DFT results

| Crystal | Symmetry | Method | Volume [Å³ per atom] | experiment |
|---|---|---|---|---|
| Sc₂O₂IBr | C2/m | HSE06+D3 | 20.1 | - |
| Tc3Pt | Pm-3m | r2SCAN+rVV10 | 14.2 | - |
| Ti₄Al₂CN | P3̄m1 | DFT-r2SCAN | 13.5 | - |
| Sc₂CCl₂ | R3̄m | optB86b-vdW | 17.9 | - |
| PdGa | Pnma | DFT-r2SCAN | 15.8 | PdGa (P213): volume 14.68 Å³/atom (295 K, diffraction) |
| PdAg₅Cd | Imm2 | DFT-r2SCAN | 17.2 | - |
| BaLaRh4 | F-43m | DFT-PBE | 19.7 | - |
| NaVTeO6 | Ima2 | r2SCAN+U | 14.5 | - |
| LuSF | P4/nmm | DFT-r2SCAN | 15.3 | LuSF (R-3m): volume 18.72 Å³/atom (diffraction) |
| ilmenite-type ZnSnO3 | R-3 | r2SCAN+rVV10 | 11.3 | - |
| BaCaSb | I4/mmm | DFT-PBE | 37.9 | - |
| thallium monoselenide | Fm3̄m | DFT-PBE | 28.1 | TlSe (I4/mcm): volume 28.02 Å³/atom (diffraction) |
| caesium tin chloride | Pnma | r2SCAN+rVV10 | 31.2 | CsSnCl3 (Pm-3m): volume 33.35 Å³/atom (diffraction) |
| NaTaF6 | R-3 | r2SCAN+rVV10 | 14.3 | - |
| Ti₃Nb₂Ge₃ | P3 | DFT-r2SCAN | 16.3 | - |
| Gd₂RuPd | Amm2 | DFT-r2SCAN | 21.7 | - |